Computed values

Q: What does TM give for rock salt scandium monosulfide?
A: The volume per atom is 17.5 Å³ per atom.
When it is measured, the volume is 17.23 Å³/atom (diffraction).

Task: estimate the DFT-PBEsol result for BaC2 [C2/c].
Answer: volume per atom 22.6 Å³ per atom

Q: What does DFT (r2SCAN) give for Sc3AsS2 [P-3m1, No. 164]?
A: The volume per atom is 18.6 Å³ per atom.

Q: What does DFT (r2SCAN) give for MgCd4SeTe4 [Imm2, No. 44]?
A: The volume per atom is 33.6 Å³ per atom.